Computed values

When Lu3O [P63/mcm] (ε_biax = +1.6% in the (10-10) plane) is calculated with r2SCAN, the lattice constant c is 5.641 Å, the density is 10.24 g/cm³, the mean distance to the nearest neighbour is 2.371 Å, the shortest distance from Lu to its first shell of neighbours is 2.358 Å, the longest distance from Lu to its first shell of neighbours is 2.410 Å and the strain normal to the (10-10) plane is -1.103 %.
We ran LDA on CdKRbTe [F-43m] and found that its formation energy is -0.57 eV per atom.
When Ga3MnMg2 [R-3m] is calculated with SevenNet-l3i5 (machine-learned potential), the formation energy is -0.20 eV per atom.
When ordered Sc0.75In0.125Ga0.125N [C2] is calculated with HSE06, the theoretical band gap is 1.95 eV.
We ran rVV10 on GaAg5As [P4/mmm] and found that its density of states within about 0.2 eV of the Fermi level is 0.340 states/eV per atom.
When Rb2BaCd2Se4 [C2/m] is calculated with PBEsol, the shear modulus (Hill average) is 10.25 GPa, the Young's modulus (Hill average) is 26.03 GPa, the Poisson's ratio (Hill average) is 0.269, the longitudinal speed of sound in a polycrystal is 2.604 km/s and the transverse speed of sound in a polycrystal is 1.463 km/s.
When Al2SrAs2 [R-3m] is calculated with HSEsol, the theoretical band gap is 0.55 eV.
We ran rev-vdW-DF2 on RuCl2F6 [R-3] and found that its volume is 16.6 Å³ per atom.
We ran r2SCAN on Co5IrMo2 [Amm2] (+1.5% [010]/[100] shear strain) and found that its reflectance at 589 nm is 67.82 %, its refractive index at 589 nm is 5.639, its extinction coefficient at 589 nm is 5.100, its refractive index at 193 nm is 0.958 and its extinction coefficient at 193 nm is 2.422.
When Co8Ir [I4/mmm] is calculated with PBEsol, the density of states within about 0.2 eV of the Fermi level is 1.282 states/eV per atom, the spin polarisation near the Fermi level is -46.67 % and the largest spin moment on one atom is 1.672 μB.
When 2H beta-gallium selenide is calculated with HSE06+D3, the theoretical smallest direct gap is 1.919 eV and the median energy of the optical transitions is 5.849 eV. In experiments on it, the smallest direct gap is 1.97 eV (powder, diffuse reflectance).
When HgCu2Sr2O2Se2 [I4/mmm] is calculated with r2SCAN, the theoretical band gap is 0.00 eV.
We ran PBEsol on V2CoSi2 [P4/mbm] (remark: doubtful: two programs disagree under PBEsol) and found that its extinction coefficient at 589 nm is 3.330.
We ran mBEEF on pyrite-type lead dioxide (ε_biax = +1% in the (001) plane) and found that its volume is 13.1 Å³ per atom. In experiments on unstrained PbO2 (P42/mnm), the volume is 13.87 Å³/atom (diffraction).
When Al5NiNbTa [Pmm2] is calculated with SCAN (remark: doubtful: it includes the strain energy of another functional's geometry), the formation energy is -0.35 eV per atom.
When rhombohedral AlBiO3 [R3c] (+1.2% [11-20] uniaxial strain) is calculated with PET-MAD-S 1.6 (machine-learned potential), the volume is 11.1 Å³ per atom.